{"formula": "bismuth niobate", "sg": "Cmc2₁, orthorhombic", "case": "under uniaxial strain of +2.25% in the [010] direction", "xc": "rVV10", "strain-induced change in total energy [meV per atom]": 1.881, "axial stress under uniaxial loading (tensile positive) [GPa]": 2.271}
{"formula": "h-BN-type magnesia", "case": "external pressure of 4 GPa", "xc": "r2SCAN+D4", "mean atomic volume [Å3/atom]": 10.6, "expt.": "MgO (Fm-3m) at ambient pressure: volume = 9.44 Å³/atom (diffraction)"}
{"formula": "GaHfSi", "sg": "Imma, orthorhombic", "xc": "DFT (PBEsol)", "heat of formation [eV atom⁻¹]": -0.28}
{"formula": "monoclinic barium bismuthate", "sg": "C2/m, monoclinic", "xc": "DFT (PBEsol)", "remark": "without LO-TO splitting", "highest-frequency Γ mode without LO–TO splitting [cm^-1]": 480, "expt.": "highest zone-centre phonon = 570 cm⁻¹ (monoclinic distorted perovskite, Raman scattering)"}
{"formula": "Al₃CuRhPt", "sg": "Pmm2, orthorhombic", "xc": "WC", "density of states N(E) averaged over approximately E_F ± 0.2 eV [states/eV per atom]": 0.453}
{"formula": "Ni₂CoSi₆", "sg": "P3̄m1, trigonal", "xc": "hybrid DFT (HSE06)", "remark": "doubtful: it includes the strain energy of another functional's geometry", "heat of formation [eV atom⁻¹]": -0.39}
{"formula": "Rh3NiGa2", "sg": "P-3m1", "xc": "hybrid DFT (HSE06)", "density of states N(E) averaged over approximately E_F ± 0.2 eV [states/eV per atom]": 0.181, "spin polarisation near the Fermi level [%]": -15.19, "VRH shear modulus G [GPa]": 102.1, "modulus of elasticity (Hill average) [GPa]": 263.5, "elastic tensor component C11 [GPa]": 352.7, "elastic tensor component C12 [GPa]": 140.6}
{"formula": "AlAuS₂", "sg": "R3̄m, rhombohedral", "xc": "SG4", "remark": "without LO-TO splitting", "highest-frequency Γ mode without LO–TO splitting [cm^-1]": 477}
{"formula": "Ni₂PdVGe₂", "sg": "P4mm, tetragonal", "case": "external pressure of 5 GPa", "xc": "HISS", "mean atomic volume [Å3/atom]": 12.8}
{"formula": "Cu₂Pt₃", "sg": "P3̄m1, trigonal", "xc": "DFT (PBEsol)", "elastic tensor component C33 [GPa]": 350.6, "elastic tensor component C44 [GPa]": 42.37, "Poisson's ratio (Voigt–Reuss–Hill average)": 0.354, "longitudinal sound speed in the polycrystalline material [km/s]": 4.471, "transverse acoustic velocity v_T in polycrystalline form [km/s]": 2.125, "elastic Debye temperature θ_D [K]": 297.0}
{"formula": "MgAgAs-type PtTiGe", "case": "biaxially strained by -3% in the (110) plane", "xc": "mBEEF", "mean atomic volume [Å3/atom]": 16.6}
{"formula": "Sr₃Ra₃SO₅", "sg": "Cm, monoclinic", "xc": "DFT (r2SCAN)", "average distance d_avg from S to the 6 nearest atoms [Å]": 3.078, "average distance d_avg from O to the 6 nearest atoms [Å]": 2.800}
{"formula": "Ta4Re", "sg": "R-3m", "xc": "DFT (r2SCAN)", "density of states N(E) averaged over approximately E_F ± 0.2 eV [states/eV per atom]": 0.834}
{"formula": "InB₄N₃As₂", "sg": "R3m, rhombohedral", "xc": "DFT (PBEsol)", "heat of formation [eV atom⁻¹]": 0.07}
{"formula": "Ra2LaSbO6", "sg": "R-3", "case": "on the lattice of Ra2LaBiO6", "xc": "HSE06+BSE", "remark": "doubtful", "binding energy of the lowest Q = 0 exciton [eV]": 0.747, "refractive index at λ = 589 nm from the Bethe–Salpeter equation": 2.096}
{"formula": "CuTi", "sg": "Cmmm, orthorhombic", "xc": "TPSS", "mean atomic volume [Å3/atom]": 14.0, "expt.": "CuTi (P4/mmm): volume = 14.08 Å³/atom (diffraction)"}